DFT results

At the MACE-MPA-0 (machine-learned potential) level, Co3Cu3Sb2 (P-4m2) shows a volume of 13.5 Å^3/atom.
According to GFN1-xTB (tight binding), NbTi3O8 (P2/m) (-1% biaxial strain in the (010) plane) has a volume of 9.3 Å^3/atom.
According to PBEsol, 2H-BaMnO3 (P63/mmc) (at 1.5 GPa) (remark: not the ground state) has a volume of 13.3 Å^3/atom. As measured, BaMnO3 (P63/mmc) at ambient pressure has a volume of 13.54 Å³/atom (diffraction).
According to PBEsol, spinel CdAl2O4 (Fd-3m) has a volume of 10.6 Å^3/atom.
According to revPBE, Ni3AuCu2Sn2 (Pm) (+1.2% biaxial strain in the (001) plane) has a volume of 15.1 Å^3/atom.
According to MACE-MPA-0 (machine-learned potential), B1 GeC has a volume of 11.0 Å^3/atom.
According to PET-OMAD-S (machine-learned potential), matlockite (PbFCl) has a volume of 19.9 Å^3/atom. When it is measured, the volume is 20.32 Å³/atom (diffraction).
According to PBEsol, ordered Ta0.5Nb0.5Ru (P4/mmm) (-0.8% biaxial strain in the (001) plane) has a volume of 15.5 Å^3/atom.
According to LDA, BaPd2P2 (P4/mmm) (at 2 GPa) has a volume of 18.8 Å^3/atom.
At the PBEsol level, GeZr2O6 (C2) shows a volume of 17.1 Å^3/atom.
At the PBE level, AlSb (-3% biaxial strain in the (001) plane) shows a volume of 29.5 Å^3/atom. As measured, unstrained AlSb (F-43m) has a volume of 28.86 Å³/atom (diffraction).
At the GFN1-xTB (tight binding) level, ordered Sn0.1Si0.9 (Imm2) shows a volume of 22.7 Å^3/atom.
At the r²SCAN level, Au (Fm-3m) shows a volume of 17.6 Å^3/atom. When it is measured, the volume is 16.88 Å³/atom (293 K, diffraction).
According to PBE+D3(BJ), GeF4 (I4/mmm) (remark: doubtful) has a volume of 13.3 Å^3/atom. Experimentally, GeF4 (I-43m) has a volume of 16.50 Å³/atom (diffraction).
According to SevenNet-l3i5 (machine-learned potential), Mg2AuCu3 (R-3m) (+1.5% biaxial strain in the (0001) plane) has a volume of 15.8 Å^3/atom.
According to PET-OMAD-S (machine-learned potential), Mg4As2O9 (P-3c1) (-1.2% biaxial strain in the (0001) plane) has a volume of 9.8 Å^3/atom.
At the PBE+D3(BJ) level, Mo3ReS5Se3 (Cm) (-2.4% biaxial strain in the (100) plane) shows a volume of 17.3 Å^3/atom.
At the PBEsol level, Hf3Zr2CN4 (R3m) (-1% biaxial strain in the (10-10) plane) shows a volume of 11.6 Å^3/atom.
At the TPSS level, Au3In4Sn2 (P3m1) shows a volume of 24.5 Å^3/atom.
At the PBE level, BaCaYBiO6 (F-43m) shows a volume of 15.8 Å^3/atom.
At the PBE level, Cr2CoGa (Fm-3m) shows a volume of 12.8 Å^3/atom.
According to PBEsol, TaTi3Si4 (Pmmm) (+0.8% uniaxial strain along [100]) has a volume of 14.5 Å^3/atom.
According to MACE-MPA-0+D3(BJ) (machine-learned potential), YScGaN3 (Imm2) (-3% biaxial strain in the (001) plane) has a volume of 11.3 Å^3/atom.
According to PBEsol, InScGaAlO6 (R3) (+0.75% uniaxial strain along [0001]) has a volume of 10.6 Å^3/atom.